First-principles data

Calculations on CdSr2TeO6 in C2/m, #12 with PBEsol (remark: doubtful) yield a hole mass (harmonic mean over directions) of 1.367 m_e.
With PET-OMAD-S (machine-learned potential), we obtain for TaS2 in P42/mnm a volume of 19.5 Å³/atom. In experiments on TaS2 (Fmm2), the volume is 35.06 Å³/atom (diffraction).